DFT results

With DFT-PBEsol, we obtain for face-centered cubic Au a volume of 17 Å³/atom. In the lab, it shows a volume of 16.88 Å³/atom (293 K, diffraction).
With rVV10, we obtain for ZnSiN2 (P-6m2) a formation energy of 0.3 eV/atom.
Calculations on beta-BiI (C2/m) with HSE06@PBE yield a calculated band gap of 1.1 eV. As measured, it has a band gap of 0.09 eV (ARPES).
With rSCAN, we obtain for AgGaAsCl (I212121) (remark: doubtful) a hole mass (harmonic mean over directions) of 0.460 m_e.